{"compound": "ZrIrSb", "space_group": "F-43m", "lab value": "optical gap = 1.9 eV (diffuse reflectance)", "method": "HSE06", "calculated E_gap [eV]": 2.09}